Cd2Mn3O8 (C2/m, no. 12), pH: 14, window: potential; a Pourbaix diagram (r2SCAN+U, with tabulated energies of ions and oxides); largest driving force to decompose in water at pH 14 from 0.6 to 1.5 V: 0.08 eV per atom; largest share of its atoms other than O and H that dissolve or leave as gas at pH 14 from 0.6 to 1.5 V: 100 %; volume of the solids with oxygen that it turns into where it is least stable at pH 14 from 0.6 to 1.5 V, over its own: 0.0; lowest potential at which it is stable in water of pH 14: 0.82 V; highest potential at which it is stable in water of pH 14: 1.39 V